| Compound | Space group | System | Method | Cell volume per atom [Å3/atom] | observed |
|---|---|---|---|---|---|
| Na$_{2}$Au | I4/mcm | - | SevenNet-0 (machine-learned potential) | 25.9 | volume 25.31 Å³/atom (diffraction) |
| In2AlAs3 | Imm2 | - | DFT (LDA) | 25.5 | - |
| B2 AuZn | Pm-3m | - | DFT-PBEsol | 15.3 | volume 15.48 Å³/atom (diffraction) |
| B2 RuZr | - | - | DFT-PBEsol | 16.9 | volume 17.16 Å³/atom (diffraction) |
| TaRuSb | F-43m | - | TPSS | 19.4 | - |
| zinc-blende ZnS | - | +1.5% (001) biaxial strain | DFT-PBEsol | 19.4 | unstrained ZnS (F-43m): volume 19.84 Å³/atom (diffraction) |
| TiN | - | uniaxially strained by -1.2% along [110] | DFT (r2SCAN) | 9.4 | unstrained TiN (Fm-3m): volume 9.51 Å³/atom (diffraction) |
| zinc-blende CdS | - | - | DFT-PBEsol | 24.8 | volume 24.81 Å³/atom (diffraction) |
| C15 HfMo$_{2}$ | - | - | PET-OMat-S (machine-learned potential) | 18.1 | volume 18.13 Å³/atom (diffraction) |
| half-Heusler HfNiSn | F-43m | - | PET-OMAD-S (machine-learned potential) | 18.4 | volume 18.77 Å³/atom (diffraction) |
| Heusler TiNi$_{2}$Ga | - | - | DFT (LDA) | 11.9 | volume 12.71 Å³/atom (diffraction) |
| marcasite-type RuP$_{2}$ | - | - | DFT (r2SCAN) | 14.6 | volume 14.42 Å³/atom (diffraction) |
| C | R-3m | - | GFN1-xTB (tight binding) | 8.7 | C (Fd-3m): volume 5.67 Å³/atom (323 K, diffraction) |
| TiSiC | I-4m2 | - | PET-OMAD-S (machine-learned potential) | 11.5 | - |
| GaBP$_{2}$ | P3m1 | P = 3 GPa | DFT-PBEsol | 15.2 | - |
| gahnite (ZnAl$_{2}$O$_{4}$) | - | uniaxially strained by +0.8% along [001] | rigid-ion Morse (force field) | 9.3 | unstrained ZnAl2O4 (Fd-3m): volume 9.46 Å³/atom (diffraction) |
| GaAl3N4 | P-4m2 | +3% uniaxial strain along [001] | PBE+D4 | 10.8 | - |
| ScInN$_{2}$ | R-3m | - | PET-OMAD-S (machine-learned potential) | 11.8 | - |
| Cd$_{4}$Te$_{3}$Se | P-43m | - | DFT-PBEsol | 32.7 | - |
| NiRhAl$_{2}$ | P4/mmm | - | DFT-PBEsol | 12.5 | - |
| Sr$_{4}$S$_{3}$O | Pm-3m | - | DFT-PBE | 25.8 | - |
| BaZn | Pm-3m | - | r²SCAN+SOC | 33.9 | - |
| zinc-blende BeSe | F-43m | - | DFT-PBEsol | 16.8 | - |
| rock-salt MgSe | Fm-3m | - | DFT (LDA) | 19.6 | - |